| crystal | space group | case | theory | volume per atom [A^3/atom] | observed |
|---|---|---|---|---|---|
| TiCo2PtSi5 | P3m1 | - | PET-OMat-S (machine-learned potential) | 14.4 | - |
| CrN | P63/mmc | -3% uniaxial strain along [1-100] | MACE-MPA-0 (machine-learned potential) | 8.0 | unstrained CrN (Fm-3m): volume 8.92 Å³/atom (diffraction) |
| MoBO4 | I-4, tetragonal | - | r²SCAN | 14.1 | - |
| CaAuP | P6_3/mmc, hexagonal | - | TM | 20.3 | volume 20.47 Å³/atom (diffraction) |
| carbon dioxide (CO2) | Pa-3, cubic | - | r2SCAN+D3(BJ) | 13.5 | volume 14.82 Å³/atom (150 K, diffraction) |
| Hf9Ni11 | I4/m, tetragonal | - | r²SCAN | 15.4 | - |
| MgLaYAl | P4_2/mmc, tetragonal | - | GGA-PBEsol | 26.1 | - |
| W3CoNi4 | P4/mmm | - | GGA-PBEsol | 12.4 | - |
| Mg2LaTaO6 | R-3, rhombohedral | under 2.5 GPa pressure | PET-MAD-S 1.6 (machine-learned potential) | 12.6 | - |
| RbEuSe2 | R-3m, rhombohedral | - | r²SCAN | 32.7 | - |
| BaLa2FeS5 | I4/mcm | spins alternating (101) planes | HSE06 | 24.3 | - |
| Co4Rh5Zn | P4/mmm, tetragonal | - | PET-OMat-S (machine-learned potential) | 12.9 | - |
| MgSn | Pm-3m, cubic | - | PBEsol+U | 23.6 | - |
| CaF2-type iron disilicide | - | under biaxial strain of +1% in the (111) plane | MS-B86bl | 12.9 | unstrained FeSi2 (P4/mmm): volume 12.88 Å³/atom (diffraction) |
| K3SeO4F | I4/mcm, tetragonal | - | GGA-PBEsol | 16.7 | - |
| CoNiSi2 | P21 | - | PET-OMat-S (machine-learned potential) | 11.1 | - |
| A15 Ta3Au | Pm-3n, cubic | uniaxial [110] strain of -2.4% | GGA-PBEsol | 17.3 | unstrained Ta3Au (Pm-3n): volume 17.78 Å³/atom (diffraction) |
| MoGa | Pnma, orthorhombic | - | r2SCAN-L | 15.3 | - |
| SiSbTe3 | Cm | Cm order with 63% unlike pairs | r2SCAN+rVV10 | 29.6 | - |
| SrCa3Ir2Ag2N2 | Pmna, orthorhombic | - | PET-MAD-S 1.6 (machine-learned potential) | 20.5 | - |
| Pt8Pb | I4/mmm | - | GFN1-xTB (tight binding) | 17.7 | - |
| Th3P4-type U3Sb4 | - | under biaxial strain of +1.6% in the (111) plane | GGA-PBEsol | 26.1 | unstrained U3Sb4 (I-43d): volume 27.02 Å³/atom (diffraction) |
| In2AlAs2Sb | P-3m1 | -1.5% biaxial strain in the (0001) plane | r²SCAN | 22.7 | - |
| Nb5CN4 | R-3m, rhombohedral | under 20 GPa pressure | GGA-PBEsol | 10.1 | - |
| Ca2Ge4Se3S3 | P2/m, monoclinic | - | r²SCAN | 22.6 | - |
| Eu2STe | P4/mmm, tetragonal | uniaxial [100] strain of +3% | SevenNet-l3i5 (machine-learned potential) | 31.3 | - |
| Ag2HgSnSe4 | Pmn21 | +3% uniaxial strain along [010] | PET-OMAD-S+D3(BJ) (machine-learned potential) | 26.4 | unstrained Ag2HgSnSe4 (Pmn21): volume 27.13 Å³/atom (diffraction) |
| PbZn4S5 | I-4m2, tetragonal | - | r²SCAN | 22.1 | - |
| Sc3Ag3Te2Se4 | C2/m, monoclinic | - | PET-OMat-S (machine-learned potential) | 23.6 | - |
| Hf3TiS2Se6 | P3m1 | - | rev-vdW-DF2 | 23.3 | - |
| Cu2ScInS4 | P2221 | - | r²SCAN | 21.1 | - |
| In3PAs2 | Pm, monoclinic | Pm configuration, 50% heteroatomic pairs | r²SCAN | 27.5 | - |